First-principles data

MS-B86bl gives In substituting for Pd (4-fold site) in Sc2IrPd3Si4 (C222) (1 in 9) (remark: doubtful: it includes the strain energy of another functional's geometry) an energy of substitution of 2.64 eV.
PBEsol predicts that the (110) surface plane of Co4Pt5Ni (P4/mmm) (t_film = 7.5 Å) has an average DOS within approximately ±0.2 eV of the Fermi level of 1.418 states/eV per atom, a spin polarization around the Fermi energy of -56.54 % and a maximum spin magnetic moment on a single atom of 2.029 μ_B.
mBEEF predicts that a neutral N interstitial in CaCo2SiGe (I4mm) (25-atom simulation cell) has an average DOS within approximately ±0.4 eV of the Fermi level of 0.432 states/eV per atom.
Experimentally, BaFe2Al9 (P6/mmm) has a = 8.04 Å. PBEsol gives BaFe2Al9 (P6/mmm) a unit-cell edge length a of 7.941 Å and a c of 3.895 Å.
SevenNet-l3i5 (machine-learned potential) gives Pt3AgCu4 (Pmm2) a cell volume per atom of 14.1 Å^3/atom.
HSE06 gives a substitutional Hf impurity at the Zn site in wurtzite ZnS (1 out of 18) (remark: doubtful) a total spin magnetic moment of the cell of 2 μ_B.
MACE-MPA-0 (machine-learned potential) gives CrCu8 (I4/mmm) a heat of formation of 0.11 eV/atom.
PBEsol gives Sr2CuO2ClBr (I4mm) a heat of formation of -2.11 eV/atom.
MS-PBEl predicts that a (110) film of SrCaAuAg (about 8 Å thick, with Hg for the outermost Ag) has an average DOS within approximately ±0.2 eV of the Fermi level of 0.807 states/eV per atom.
PET-OMat-S (machine-learned potential) gives a substitutional Nb impurity at the vanadium site in Ba2VS4 (I4/mmm) (1 out of 5) an energy of substitution of -0.98 eV.
r2SCAN+SOC predicts that Y substituting for Ta in Ta (Im-3m) (1 in 32) has an average DOS within approximately ±0.4 eV of the Fermi level of 1.292 states/eV per atom.
r2SCAN gives the (100) surface of TaB (Cmcm) (9.8 Å film) an E_surf of 4.32 J/m².